compound & space group & case & theory & remark & cell volume per atom [Å³ per atom] & experiment \\
\hline
NiAs-type nickel(II) sulfide & - & under biaxial strain of -1.5% in the (0001) plane & DFT (PBEsol) & - & 12.6 & unstrained NiS (P63/mmc): volume 13.60 Å³/atom (diffraction) \\
AgNiZrSi$_2$ & #119 & - & TM & - & 15.0 & - \\
H$_8$TiN$_2$F$_6$ & #164 & P = 3 GPa & r2SCAN+D3(BJ) & - & 7.5 & H8TiN2F6 (P-3m1) at ambient pressure: volume 8.39 Å³/atom (diffraction) \\
AuCu5 & Pmmn & -1.5% uniaxial strain along [001] & EAM (force field) & - & 12.5 & - \\
Ni$_3$Pt$_3$Ge$_4$ & #8 & P = 5 GPa & DFT (PBEsol) & - & 14.0 & - \\
NbSrS$_3$ & #221 & - & DFT (r2SCAN) & - & 22.6 & - \\
PbAgLa$_2$ & #225 & - & DFT (PBEsol) & - & 28.8 & - \\
LiFeSe2 & R-3m & - & DFT (PBEsol) & - & 16.4 & - \\
ordered YP$_{0.2}$As$_{0.8}$ & #71 & - & DFT (PBEsol) & - & 23.4 & - \\
Mg$_2$BaGe$_2$ & #139 & - & PET-OMat-S (machine-learned potential) & - & 25.2 & volume 24.71 Å³/atom (diffraction) \\
NiO (nickel oxide) & #225 & under biaxial strain of -0.8% in the (001) plane & DFT (r2SCAN) & not the ground state & 9.1 & unstrained NiO (Fm-3m): volume 9.08 Å³/atom (diffraction) \\
CS$_2$ (carbon disulfide) & #62 & P = 2 GPa & rVV10 & - & 21.7 & - \\
ordered ZnS$_{0.5}$Se$_{0.5}$ & #8 & - & Stillinger-Weber (force field) & - & 21.4 & - \\
Pt$_3$CoFe$_4$ & #123 & - & hybrid DFT (HSE06) & - & 13.7 & - \\
ZnHg$_2$CdTe$_4$ & #82 & under biaxial strain of -0.8% in the (001) plane & hybrid DFT (HSE06) & - & 33.4 & - \\
VTi$_3$C$_2$N$_2$ & #166 & - & N12 & - & 9.1 & - \\
AsS (arsenic monosulfide) & #15 & P = 3 GPa & rev-vdW-DF2 & - & 21.5 & AsS (C2/c) at ambient pressure: volume 25.08 Å³/atom (diffraction) \\
CuAg$_2$Ta & #123 & - & DFT (PBEsol) & - & 15.4 & - \\
ordered GeSe$_{0.5}$Te$_{0.5}$ & #8 & under biaxial strain of -1.5% in the (001) plane & DFT (LDA) & - & 22.9 & - \\
LiBrI6 & R-3m & - & DFT (PBEsol) & - & 43.8 & - \\
La$_3$B$_2$C$_2$N$_2$ & #12 & under biaxial strain of +0.5% in the (100) plane & DFT (PBEsol) & - & 15.4 & - \\
C$_4$Te$_6$ & #14 & P = 2 GPa & rVV10 & - & 25.0 & - \\
LaAu2SbAs & P4/nmm & - & DFT (PBEsol) & - & 22.9 & - \\
laitakarite (Bi4Se3) & R-3m & -2% biaxial strain in the (10-10) plane & HSE06+D3(BJ) & - & 28.1 & unstrained Bi4Se3 (R-3m): volume 30.08 Å³/atom (diffraction) \\
MnMg$_2$Se$_3$ & #44 & P = 1 GPa & DFT (PBEsol) & - & 25.0 & - \\
InAl3Sb2As2 & R3m & - & GAM & - & 29.1 & - \\
TiCaBr$_6$ & #148 & - & DFT (LDA) & - & 27.1 & - \\
Au$_5$Co & #12 & - & PET-OMat-S (machine-learned potential) & - & 17.0 & - \\
ZrHfGe$_2$O$_8$ & #12 & - & DFT (PBEsol) & - & 11.0 & - \\
Pb$_3$CoMn$_2$ & #65 & - & DFT (PBEsol) & - & 19.4 & - \\
CB$_4$Cl$_6$O & #160 & - & HSE06+D3 & - & 23.0 & volume 22.69 Å³/atom (292 K, diffraction) \\
C12H12CrO6 & R3 & at 1.5 GPa & rVV10 & - & 8.9 & C12H12CrO6 (R3) at ambient pressure: volume 10.30 Å³/atom (293 K, diffraction) \\